Calculated properties

Y2O3 in Pbca, #61; DFT-PBEsol; lowest ω_opt(Γ) (< 0 if imaginary): 65.53 cm^-1; mean high-frequency relative permittivity: 4.305; direction-averaged n(0): 2.075 [lab value: Y2O3 (Ia-3): electronic permittivity 3.64, refractive index 1.86 (at 4000 nm)]
alpha-WO3 in P4/ncc, #130; DFT-HSE06 (remark: doubtful: the cell's symmetry or starting geometry may have kept it from a lower structure); computed Eg: 1.71 eV [lab value: WO3 (P21/c): band gap 2.8 eV (approximate)]
BaSrSnO4 in Cmcm, #63; DFT-PBEsol; average electron effective mass: 0.36 m_0
EuCuSF in P4/nmm, #129; SevenNet-l3i5 (machine-learned potential); volume: 16.6 Å³/atom [lab value: volume 16.85 Å³/atom (diffraction)]
Mo4WAl in C2/m, #12, (001) in-plane biaxial strain of +2%, no out-of-plane cell relaxation; DFT-r2SCAN (remark: doubtful); strain energy: 21.28 meV atom⁻¹
Cs3O4F in I4/mmm, #139, under an applied pressure of 4 GPa; SCAN+rVV10; density of states within about 0.2 eV of the Fermi energy: 1.223 states/eV per atom
Cu3AsS3Se in Amm2, #38; PET-OMat-S (machine-learned potential); bulk modulus B: 70 GPa
Y3CoZn2 in P4/mmm; PBEsol+SOC (remark: doubtful: the average over energy may be far from the value at the Fermi level itself, and can even change the other way); density of states within about 0.2 eV of the Fermi energy: 0.780 states/eV per atom
UAu4Al in F-43m, #216; rVV10; density of states within about 0.2 eV of the Fermi energy: 1.409 states/eV per atom; spin polarization ratio near the Fermi energy: 84.39 %; maximum local spin moment: 2.579 μB
RbNa5As2 in Immm, #71; DFT-r2SCAN; heat of formation: -0.49 eV/atom
Sc3MnPd4 in P4/mmm, #123; DFT-PBEsol; heat of formation: -0.56 eV/atom
CdHg4Se5 in I-4, #82; vdW-DF2; heat of formation: -0.13 eV/atom
PdNi2 in P-3m1, #164, (0001) biaxial strain, ε = +1.5%; PBEsol+DMFT; largest paramagnetic-state d-shell local moment at long times: 0.529 μB; max. d-shell μ_inst: 1.054 μB; mass enhancement m*/m: 2.981
Nb5Ge in P-62m, #189; DFT-PBEsol; density of states within about 0.2 eV of the Fermi energy: 0.916 states/eV per atom
Ca3SeTe2 in P-3m1; DFT (LDA); lowest ω_opt(Γ) (< 0 if imaginary): 79.28 cm^-1
MnCo4Pd4 in I4/mmm, #139, keeping the MnCo4Ni4 lattice; DFT-PBEsol; density of states within about 0.2 eV of the Fermi energy: 1.189 states/eV per atom; spin polarization ratio near the Fermi energy: -24.14 %; G_VRH: 139.2 GPa; VRH-averaged elastic modulus E: 375.3 GPa; elastic stiffness coefficient c11: 671.2 GPa; elastic stiffness coefficient c12: 185.9 GPa
AgCu8 in P-31m, #162, +0.5% [1-100] uniaxial strain; GFN1-xTB (tight binding); volume: 14.5 Å³/atom
ZrMnPt2 in P4/mmm, #123; DFT-PBEsol; density of states within about 0.2 eV of the Fermi energy: 0.565 states/eV per atom; mean carrier speed at the Fermi energy: 4.011 10⁵ m/s; spin polarization ratio near the Fermi energy: -80.68 %; G_VRH: 99.28 GPa; VRH-averaged elastic modulus E: 257.1 GPa; elastic stiffness coefficient c11: 293.3 GPa
Fe5CoNi2 in I4/mmm, #139, (001) biaxial strain, ε = +2%; r²SCAN-L; density of states within about 0.2 eV of the Fermi energy: 0.717 states/eV per atom; spin polarization ratio near the Fermi energy: -58.96 %; maximum local spin moment: 2.700 μB
Al5N2P2As in I-4m2; vdW-DF3-opt1 (remark: doubtful: it includes the strain energy of another functional's geometry); heat of formation: -0.72 eV/atom
Cs2CuAuI6 in I4/mmm, #139; DFT-r2SCAN (remark: doubtful: two programs disagree under PBEsol); average electron effective mass: 0.45 m_0
Hf4CrN4 in I4/m; DFT-r2SCAN; volume: 12.1 Å³/atom
NiSeO3 in Pnma, #62, (001) biaxial strain, ε = -4.5%; DFT-r2SCAN (remark: not the ground state); maximum local spin moment: 1.689 μB; strain energy: 28.62 meV atom⁻¹; direction-averaged in-plane stress σip (positive for tension): -9.922 GPa [lab value: unstrained NiSeO3 (perovskite, Pnma): ordered moment 2.11 μB (for Ni, 2.3 K, neutron powder diffraction)]
As2S3 in Pnma, #62; PBE0; computed Eg: 2.55 eV [lab value: As2S3 (amorphous): optical gap 2.27 eV]